DFT results

CdK2 (space group P6/mmm, no. 191) by r2SCAN+SOC => volume 42.5 Å³/atom
Ag5CoSn2 (space group R3m, no. 160) by DFT-HSE06 => magnetic moment 0.25 μB/atom
C4H10Cl2N6O4Zn (space group P2_1/c, no. 14), at 4 GPa by DFT-r2SCAN => lowest optical phonon at the zone centre (negative if imaginary) 51.07 cm⁻¹, mean electronic relative permittivity 2.928, long-wavelength refractive index (mean over directions) 1.711
BeFe2Si (space group P4/mmm, no. 123) by PET-OMat-S (machine-learned potential) => formation energy -0.33 eV/atom
WZ InP by DFT (LDA) => volume 25.1 Å³/atom [measured: InP (F-43m): volume = 25.27 Å³/atom (diffraction)]
Pb3S2Te4Zn3 (space group P4mm, no. 99) by DFT-r2SCAN => formation energy -0.31 eV/atom
AgNb6Pd3 (space group Amm2, no. 38) by vdW-DF2 (remark: doubtful: it includes the strain energy of another functional's geometry) => formation energy -0.08 eV/atom
AgF6Ru (space group R-3, no. 148), -2.4% uniaxial strain along [0001] by DFT-r2SCAN => largest spin moment on one atom 2.097 μB